First-principles data

Task: estimate the r²SCAN result for CHf8N4 [R-3m].
Answer: shear modulus G 104 GPa and modulus of elasticity 267 GPa

Task: estimate the GW (G₀W₀@r2SCAN) result for Cd5SeTe4 [P3m1] (start: r²SCAN).
Answer: calculated electronic band gap 1.36 eV
As measured, Cd5SeTe4 (alloy, F-43m) has a band gap of 1.43 eV (photoluminescence).

Task: estimate the the RPA on formation and cohesion (on r2SCAN's orbitals) result for theta-CuGa2.
Answer: RPA formation energy -0.09 eV atom⁻¹ and RPA atomization energy per atom 2.99 eV atom⁻¹

Q: What does r²SCAN give for a (10-10)-oriented surface of CdN3Ti4 [P6_3/mmc]?
A: The workfunction is 3.43 eV.

Task: estimate the BEEF-vdW, on RPBE's structures result for the (104) surface of Fe3CoAl4 [P4/mmm].
Answer: H adsorption energy (BEEF-vdW) -0.57 eV, S adsorption energy (BEEF-vdW) -2.34 eV and hydrogen adsorption energy minus sulfur adsorption energy with the BEEF-vdW functional 1.78 eV

Q: What does r2SCAN+rVV10 give for Sr5Ge2Bi [I4/mcm]?
A: The mass per unit volume is 4.87 g/cm³, the energy above the lowest-energy combination of other phases is -13 meV per atom, the cohesive energy is 3.40 eV atom⁻¹ and the electronic DOS g(EF) is 0.04 per eV per atom.

Q: What does HSE06 give for FLaS [P4/nmm]?
A: The calculated Eg (direct) is 2.41 eV.
Experiment gives FLaS (P4/nmm) a band gap of 2.71 eV (powder, diffuse reflectance).

Q: What does r²SCAN give for GaIn7O12 [C2/c]?
A: The B0 is 172 GPa.

Q: What does r²SCAN give for Y3HfN4 [R-3m]?
A: The V/N is 13.7 Å³/atom.

Q: What does r2SCAN+D4 give for a (1 0 1)-oriented surface of GeNbTe6 [Pm]?
A: The surface energy is 0.17 J/m2.

Q: What does HSEsol give for Br24Cs16Hg7I8Sn [Cm]?
A: The enthalpy of formation is -1.35 eV atom⁻¹.

Task: estimate the r2SCAN+rVV10 result for a (2 0 -1)-oriented surface of HfTa2Te6 [C2/m].
Answer: workfunction 4.76 eV